HISS+SOC run on Rb2TiWN4 in I-4, +2% biaxial strain in the (001) plane, other dimensions held finished: calculated direct band gap = 3.214 eV, hole eff. mass (directional harmonic avg.) = 0.667 m_e, E_strained − E_unstrained = 5.999 meV per atom, half-trace of the in-plane stress tensor (compression negative) = 2.452 GPa
PET-OMat-S (machine-learned potential) run on cubic perovskite cesium manganese chloride finished: volume = 27 Å³/atom; vs lab value: CsMnCl3 (R3m): volume = 28.11 Å³/atom (diffraction)
PET-MAD-S 1.6 (machine-learned potential) run on ZrAgSn in P-62m finished: GH = 34.69 GPa, isotropic Young's modulus in the Voigt–Reuss–Hill (VRH) scheme = 93.13 GPa, second-order elastic constant C11 = 149.7 GPa, second-order elastic constant C12 = 89.88 GPa, second-order elastic constant C13 = 72.95 GPa, second-order elastic constant C33 = 123.6 GPa
r2SCAN-L run on CsRbNbCl4Br2 in I-4m2, +3% uniaxial strain along [001], other dimensions held finished: density of states within about 0.2 eV of the Fermi energy = 1.298 states/eV per atom
HSE06 hybrid DFT run on Al1 B4 N5 in I-4, #82, +1.5% uniaxial strain along [001] finished: lattice parameter a = 5.901 Å, c = 3.835 Å, crystallographic density Dx = 3.489 g cm⁻³, ⟨dNN⟩ = 1.593 Å, smallest first-neighbour distance of nitrogen = 1.562 Å, maximum first-shell N–neighbour separation r_max = 1.619 Å
TASK run on zinc telluride in P6₄22, #181 finished: hole eff. mass (directional harmonic avg.) = 0.257 m_e; vs lab value: ZnTe (zincblende, F-43m): hole mass = 0.6 m_e
DFT (PBEsol) run on C1 N3 Nb3 Ti1 in P3m1, #156, -2.4% uniaxial strain along [11-20] finished: density of states within about 0.2 eV of the Fermi energy = 0.400 states/eV per atom, E_strained − E_unstrained = 6.174 meV per atom, applied uniaxial stress (σ > 0 for tension) = -8.039 GPa
HISS+SOC run on Al3 Ga1 P3 Sb1 in R3m, #160 finished: calculated direct band gap = 1.403 eV, hole eff. mass (directional harmonic avg.) = 0.271 m_e, GH = 50.07 GPa, isotropic Young's modulus in the Voigt–Reuss–Hill (VRH) scheme = 125.4 GPa, second-order elastic constant C11 = 158.5 GPa, second-order elastic constant C12 = 50.62 GPa
BEEF-vdW run on Cu6SiGe in Pmm2, -3% uniaxial strain along [100] finished: optical reflectivity at a wavelength of 589 nm = 49.84 %, refractive index n (λ = 589 nm) = 3.034, k (589 nm) = 2.815, refractive index n (λ = 193 nm) = 1.438, k (193 nm) = 2.023
DFT-LDA run on Sc₂FeIr intermetallic in P4/mmm, #123 finished: density of states within about 0.2 eV of the Fermi energy = 0.954 states/eV per atom, Fermi velocity averaged over the Fermi surface = 3.052 10⁵ m/s, spin polarization near EF = -64.10 %, max. atomic spin moment ms = 0.708 μB
r2SCAN meta-GGA run on Ba1 Fe1 O8 S2 in P-3m1, #164, +0.75% uniaxial strain along [0001] finished: max. atomic spin moment ms = 3.597 μB, E_strained − E_unstrained = 0.147 meV per atom, applied uniaxial stress (σ > 0 for tension) = 0.438 GPa
DFT (PBEsol) run on Sc₄ZrN₅ (scandium zirconium nitride) in I4/m, #87, +1% biaxial strain in the (100) plane finished: volume = 11 Å³/atom
N12 run on Ag₅Pd₃ intermetallic in P2/m, #10 finished: density of states within about 0.2 eV of the Fermi energy = 0.363 states/eV per atom
DFT (PBEsol) run on Ti3InO in Cmcm finished: formation energy from the elements = -1.3 eV per atom
CAM-B3LYP run on MgHg₂S₃ (magnesium mercury sulfide) in Cc, #9, -1.2% uniaxial strain along [010] finished: calculated direct band gap = 4.206 eV
GW (G₀W₀@r2SCAN) run on Mg₂Pb₂Zn₃S₇ (magnesium lead zinc sulfide) in Cm, #8 finished: calculated direct band gap = 2.643 eV
r2SCAN0 run on WZ indium arsenide, +2.25% shear strain between [0001] and [1-100] finished: calculated band-gap energy = 1.4 eV; vs lab value: InAs (wurtzite, P63mc): band gap = 0.44 eV (nanostructure, 300 K, polarized photocurrent spectroscopy)
DFT (PBEsol) run on In₂GaAlSe₄ (indium gallium aluminum selenide) in I-4, #82 finished: calculated band-gap energy = 1.0 eV
r2SCAN meta-GGA run on Hf₄GaSe₈ (hafnium gallium selenide) in F-43m, #216 finished: volume = 24 Å³/atom
WC run on Al4 In2 P3 Sb3 in P3m1, #156, -3% biaxial strain in the (0001) plane, other dimensions held finished: calculated band-gap energy = 0.0 eV
revPBE0 run on AgHg₂GaTe₄ (silver mercury gallium telluride) in I-42m, #121, -2.25% biaxial strain in the (001) plane, other dimensions held finished: calculated band-gap energy = 1.3 eV
DFT (PBEsol) run on Nb₃ZrBi₂P₂ (niobium zirconium bismuth phosphide) in P3m1, #156 finished: second-order elastic constant C33 = 174.9 GPa, second-order elastic constant C44 = 100.0 GPa, isotropic Poisson ratio (VRH) = 0.308, isotropic aggregate VP = 4.839 km/s, transverse acoustic velocity vT in polycrystalline form = 2.547 km/s, θD^el = 314.0 K
r2SCAN meta-GGA run on Y2TaCo2 in Immm, -1.5% biaxial strain in the (001) plane finished: maximum first-shell Ta–neighbour separation r_max = 2.443 Å, strain perpendicular to the (001) plane = 1.434 %
DFT (PBEsol) run on Ba3Mn2O5 in Immm finished: magnetic moment per atom = 0.7 μB per atom
r2SCAN meta-GGA run on HgScAu intermetallic in P6₃/mmc, #194 finished: crystallographic density Dx = 12.36 g cm⁻³, ⟨dNN⟩ = 2.840 Å, lattice parameter a = 4.823 Å, c = 5.899 Å, minimum nearest-neighbour distance for Au = 2.785 Å
PET-MAD-S 1.6 (machine-learned potential) run on BePbPSb in Cc finished: GH = 31.17 GPa, isotropic Young's modulus in the Voigt–Reuss–Hill (VRH) scheme = 78.95 GPa, isotropic Poisson ratio (VRH) = 0.266, isotropic aggregate VP = 3.976 km/s, transverse acoustic velocity vT in polycrystalline form = 2.244 km/s, θD^el = 255.0 K
HSE06+D3 run on C10H4N2S2 in P-1, +0.5% biaxial strain in the (010) plane finished: calculated direct band gap = 3.004 eV, hole eff. mass (directional harmonic avg.) = 2.026 m_e
HSE06 hybrid DFT run on Na4 O5 Te1 in I4, #79, +1% biaxial strain in the (110) plane finished: c = 4.902 Å, crystallographic density Dx = 3.781 g cm⁻³, ⟨dNN⟩ = 2.058 Å, smallest first-neighbour distance of sodium = 2.296 Å, maximum first-shell Na–neighbour separation r_max = 2.830 Å, strain perpendicular to the (110) plane = -0.354 %
PET-OMat-S (machine-learned potential) run on IrN2 in P21/c finished: volume = 9 Å³/atom
HSEsol run on Rh1 S1 Sb1 in Pmn2₁, #31, +1.5% uniaxial strain along [100] finished: calculated direct band gap = 1.500 eV
rVV10 run on Br1 P1 Pb1 Sr1 in Pmm2, #25 finished: lattice parameter a = 4.249 Å, length of lattice vector b = 4.957 Å, c = 7.843 Å, crystallographic density Dx = 4.078 g cm⁻³, ⟨dNN⟩ = 2.852 Å
PBEsol+DMFT run on Cr2Ga in I4/mcm finished: calculated band-gap energy = 0.0 eV